Bi4SnTe4 (C2/m) by PET-OMAD-S (machine-learned potential) → lowest Γ-point phonon frequency excluding acoustic modes (imaginary reported as negative) 22.20 cm⁻¹
K3TaSeTe3 (R3m, No. 160), +1% uniaxial strain along [0001] by r²SCAN → m_e* 0.99 mₑ
C8H8OS2 (P-1), +0.5% biaxial strain in the (001) plane by HISS → calculated energy gap 3.02 eV
BaTi2HfO6 (P4/mmm) by r²SCAN → N(E) within ~0.2 eV of E_F 0.471 states/eV per atom
Ba5YC6 (C2/m, No. 12), -1.5% uniaxial strain along [010] by optB88-vdW → calculated energy gap 0.00 eV
InAlO3 (R3c, No. 161), -3% biaxial strain in the (10-10) plane, other dimensions held by mTASK → calculated smallest direct gap 4.299 eV
ordered In0.5Al0.5P (P-4m2, No. 115), +3% uniaxial strain along [001] by GFN1-xTB (tight binding) → volume 24.0 Å3/atom
Au9In3Bi2Sb (R3, No. 146), at 2 GPa by r²SCAN → a 8.008 Å, unit-cell parameter c 18.14 Å, ρ 13.14 g/cm3, average nearest-neighbor distance ⟨d_NN⟩ 2.755 Å, shortest bond length from In to its first coordination sphere 2.739 Å, maximum first-shell In–neighbour separation r_max 3.535 Å
Ag2AuGaF6 (C2/m) by LDA (remark: doubtful) → orientationally averaged effective hole mass (harmonic average) 1.721 mₑ
Mn2RuGaN (P4/mmm) by MACE-MPA-0 (machine-learned potential) → volume 11.8 Å3/atom
V2CoSn (Immm, No. 71) by PET-OMat-S (machine-learned potential) (remark: without LO-TO splitting) → highest optical phonon frequency at Γ 278 cm⁻¹
YRu3B2 (P6/mmm) by r2SCAN+SOC → calculated energy gap 0.00 eV; vs measured: band gap = 0 eV (a metal, no gap)
ScInGa2S6 (Imm2, No. 44) by r2SCANh → calculated energy gap 1.14 eV
MgHgBeS3 (P3m1, No. 156) by PBEsol → elastic constant C13 47.78 GPa, elastic constant C33 132.2 GPa, elastic constant C44 18.19 GPa, ν_H 0.361, longitudinal wave velocity of the polycrystalline aggregate 4.548 km s⁻¹, transverse elastic wave velocity in the polycrystal 2.121 km s⁻¹
Ta4FeP (P4/mcc) by r²SCAN (remark: doubtful: two programs disagree under PBEsol) → refractive index n (λ = 589 nm) 4.356, k at 589 nm 2.999, k at 193 nm 2.395
C26H26Br2N2Te3 (P-1, No. 2) by PBEsol+D3(BJ) (remark: doubtful) → orientationally averaged effective hole mass (harmonic average) 3.052 mₑ
Hf3B2N (P-3m1, No. 164), on the lattice of Hf3C2N by HSE06 → N(E) within ~0.2 eV of E_F 0.196 states/eV per atom
Be12Ta (I4/mmm, No. 139) by PET-OMat-S (machine-learned potential) → volume 8.6 Å3/atom
CoNiPd2 (P-6m2) by PBEsol → ρ 10.74 g/cm3, average nearest-neighbor distance ⟨d_NN⟩ 2.586 Å, a 2.655 Å, unit-cell parameter c 16.74 Å, mean Pd-site bond distance (CN = 12) 2.624 Å
Y2CoMoO6 (R-3, No. 148) by vdW-DF-cx (remark: not the ground state; doubtful: it includes the strain energy of another functional's geometry) → formation energy -2.56 eV atom⁻¹
Mo4Mn5CrCo2 (C2/m, No. 12) by HSE06 → elastic-constant Debye temperature T_D 502.6 K
ordered TiP0.5Sb0.5 (P63/mmc, No. 194), -1% uniaxial strain along [11-20] by PBEsol → N(E) within ~0.2 eV of E_F 0.341 states/eV per atom, E_strain 1.057 meV per atom, stress along the uniaxial loading direction (positive for tension) -1.507 GPa
La2NiCdO6 (R-3, No. 148) by CHGNet 0.3.0 (machine-learned potential) → lowest Γ-point phonon frequency excluding acoustic modes (imaginary reported as negative) 84.46 cm⁻¹
Ca2Rh (I4/mcm, No. 140) by HSE06 → N(E) within ~0.2 eV of E_F 0.466 states/eV per atom, shear modulus (VRH average) 20.98 GPa, VRH Young's modulus 54.49 GPa, E − E(Fm-3m) -112.0 meV per atom, ν_H 0.298, longitudinal wave velocity of the polycrystalline aggregate 4.327 km s⁻¹
cesium hexafluoroaluminate (I4/m, No. 87) by LDA (remark: doubtful: it includes the strain energy of another functional's geometry) → formation energy -3.35 eV atom⁻¹
MoNi3Ag4 (R3m) by r²SCAN → net spin moment 0.23 Bohr magnetons per atom
Fe7Al (Fm-3m, No. 225) by SevenNet-0 (machine-learned potential) → volume 12.2 Å3/atom
Zr2Hf2PtSe10 (P3m1, No. 156), +1.5% uniaxial strain along [11-20] by HSE12s → calculated smallest direct gap 1.371 eV
barium zirconate (I4/mcm, No. 140), +6.75% shear strain between [100] and [001] by G0W0+BSE → reflectance R at λ = 589 nm 14.56 %, refractive index n (λ = 589 nm) 2.234
Au4SnSb (P4mm, No. 99) by r²SCAN → incompressibility 99 GPa
La4Ir3Si (Pmm2, No. 25), at 3 GPa by r²SCAN → N(E) within ~0.2 eV of E_F 0.559 states/eV per atom
MgCd2Zn4Te7 (R3m, No. 160), +0.75% biaxial strain in the (0001) plane by PBEsol → calculated smallest direct gap 0.827 eV